Computed values

wurtzite SiGe (pressurized to 6 GPa) was studied in r2SCAN, where its volume equals 20.0 Å³ per atom. Within SG4, PdAgO₂ (C2/m, #12) (remark: doubtful: the gap is so narrow that the bands may be crossed or inverted) is found to have a calculated smallest direct gap of 0.441 eV. Within LDA, elpasolite Cs2KScCl6 (Fm-3m) is found to have a calculated band gap of 4.03 eV. ZrHfRu (I4mm, #107) was studied in r2SCAN+SOC, where its calculated band gap equals 0.00 eV. Within PBEsol, ScInW₂N₆ (Pm, #6) ((100) biaxial strain, ε = -2%) is found to have an energy relative to the unstrained cell of 7.354 meV/atom and a mean in-plane stress, positive in tension of -4.152 GPa. Al5P2As2Sb (I-4m2) was studied in r2SCAN (remark: doubtful), where its hole mass (harmonic mean over directions) equals 0.408 m_e. BeZn₂S₃ (P3m1, #156) was studied in LDA, where its calculated smallest direct gap equals 2.824 eV. CaCuGe (P6̄m2, #187) (keeping the SrCuGe lattice) was studied in PBEsol (remark: doubtful: two programs disagree under PBEsol), where its resistivity times mean free path, ρλ (along c) equals 23.85 10⁻¹⁶ Ω m². CaLaCoCu (Amm2, #38) (keeping the CaLaIrCu lattice) was studied in r2SCAN, where its density of states within about 0.2 eV of the Fermi level equals 0.775 states/eV per atom and its mean Fermi velocity equals 2.896 10⁵ m/s. Fr₂CsCuF₆ (Fm3̄m, #225) (keeping the Fr₂CsAgF₆ lattice) was studied in HSE06, where its largest spin moment on one atom equals 1.294 μB. CaIn2O4 (Cmcm) was studied in PBEsol, where its volume equals 12.6 Å³ per atom. Within WC, Rb₃LaCl₆ (R3̄, #148) is found to have a volume of 37.1 Å³ per atom. Within PBEsol, α-Ti (P6₃/mmc, #194) ((101̄0) biaxial strain, ε = +0.5%) is found to have a volume of 16.8 Å³ per atom. Measurements on unstrained Ti (P63/mmc) find a volume of 17.64 Å³/atom (diffraction). BiGa₃Te₆ (R3m, #160) was studied in r2SCAN+rVV10, where its volume equals 28.7 Å³ per atom. Bi₃AsSe₆ (R3m, #160) ((0001) biaxial strain, ε = -1%) was studied in r2SCAN+D3(BJ), where its lattice constant a equals 4.007 Å, its lattice constant c equals 58.48 Å, its density equals 7.202 g/cm³, its mean distance to the nearest neighbour equals 2.821 Å, its shortest distance from As to its first shell of neighbours equals 2.673 Å and its longest distance from As to its first shell of neighbours equals 2.854 Å. Rb₂NaBaF₆ (Fm3̄m, #225) was studied in mBEEF, where its volume equals 20.5 Å³ per atom. Within PBEsol+D3(BJ), Zn₅S₃TeSe (P1, #1) is found to have an electron effective mass of 0.13 electron masses. Within OFR2, ZrAuGe₂ (P4/mmm, #123) (remark: doubtful) is found to have a mean Fermi velocity of 6.002 10⁵ m/s. CaCd₅As₄ (P3̄m1, #164) was studied in PET-MAD-S 1.6 (machine-learned potential) (remark: without LO-TO splitting), where its highest zone-center phonon equals 198 cm⁻¹. Within revTPSS, Zr₂In (P6₃/mmc, #194) (remark: doubtful: it includes the strain energy of another functional's geometry) is found to have a formation energy of -0.32 eV per atom. Within PBEsol, L10 CoPt (P4/mmm) (+2% uniaxial strain along [001]) is found to have a density of states within about 0.2 eV of the Fermi level of 1.062 states/eV per atom, a mean Fermi velocity of 4.045 10⁵ m/s, a spin polarisation near the Fermi level of -61.73 %, a largest spin moment on one atom of 1.874 μB, an energy relative to the unstrained cell of 3.814 meV/atom and a uniaxial stress, positive in tension of 4.715 GPa. Measurements on CoPt (P4/mmm) find an ordered moment of 1.7 μB (for Co, on a powder). MgZnO2 (C2/m) was studied in r2SCAN, where its volume equals 9.5 Å³ per atom. Within HSE06, Pt₇Ni (Fm3̄m, #225) is found to have a calculated band gap of 0.00 eV. ScInAl₂N₄ (R3m, #160) ((0001) biaxial strain, ε = +1%) was studied in r2SCAN, where its volume equals 10.3 Å³ per atom.